| Compound | Space group | System | Functional | Remark | Result | experimental value |
|---|---|---|---|---|---|---|
| Al2NP | R-3m, rhombohedral | (11-20)-oriented surface, 4.7 Å film | PET-OMat-S (machine-learned potential) | - | surface formation energy 1.08 J m⁻² | - |
| BiI3 | P-31m | sheet, 2 layers | HSE06 | - | theoretical smallest direct gap 3.096 eV | bulk BiI3 (R-3): smallest direct gap 1.96 eV (single crystal, spectroscopic ellipsometry) |
| GaSe | C2/m, monoclinic | nanosheet, 1 layer | LDA | - | directionally averaged hole effective mass (harmonic mean) 0.867 m_e | - |
| Mg2ZnO3 | P-3m1 | neutral H interstitial, 48-atom cell, from the pure elements | r2SCAN+D3(BJ) | doubtful: it includes the strain energy of another functional's geometry | E_form 3.37 eV | - |
| AlGa2InP4 | C2, monoclinic | - | PET-OMAD-S (machine-learned potential) | - | mean atomic volume 21.5 Å³/atom | - |
| NbHfCN | R3m, rhombohedral | (11-20)-oriented surface, 4.7 Å film | LDA | - | vacuum work function 4.01 eV | - |
| GaIn3PAs2Sb | Pm, monoclinic | - | HSE06 | doubtful: it includes the strain energy of another functional's geometry | energy of mixing ΔE_mix (reference states: In4PAs2Sb and Ga4PAs2Sb, both in space group Pmm2) 10.48 meV per atom | - |
| alpha-Ge | - | (001)-oriented surface, 7.2 Å film, hydrogen-capped | PBE | - | surface formation energy with respect to the bulk and H2 molecules 0.604 J m⁻² | - |
| AlIn2Sc2N5 | Imm2, orthorhombic | - | LDA | doubtful: it includes the strain energy of another functional's geometry | enthalpy of formation -1.12 eV per atom | - |
| GaCu3 | P6_3/mmc, hexagonal | (0001)-oriented surface, 4.3 Å film | r2SCAN | - | vacuum work function 4.62 eV | - |
| Mo2K3O7I | P6_3/mmc, hexagonal | vanadium-on-Mo substitution, 1 in 4 | PBEsol | - | unit cell dimension a 6.063 angstrom; c-axis lattice parameter 15.65 angstrom; average distance from the dopant site to its 4 nearest neighbors 1.722 angstrom; change in average atomic volume -1.372 % | - |
| L12 Au3Pt | - | - | PBEsol | - | enthalpy of formation 0.04 eV per atom | - |
| ZnS | Cm, monoclinic | neutral S vacancy (VS) (site 3 of 5), 30-atom cell, S-rich | SevenNet-l3i5 (machine-learned potential) | - | E_form 3.93 eV | - |
| In8Mg4SbAs3 | Cm, monoclinic | - | PET-OMat-S (machine-learned potential) | doubtful: the cell and its end members may not have kept one structure | energy of mixing ΔE_mix (reference states: MgIn2Sb and MgIn2As, both in space group Cm) 0.656 meV per atom | - |
| HfGa2 | I41/amd | - | PBEsol | - | mean atomic volume 16.9 Å³/atom | volume 17.36 Å³/atom (diffraction) |
| CuAu | Pmmn, orthorhombic | - | PBEsol | - | mean atomic volume 14.5 Å³/atom | CuAu (P4/mmm): volume 14.39 Å³/atom (diffraction) |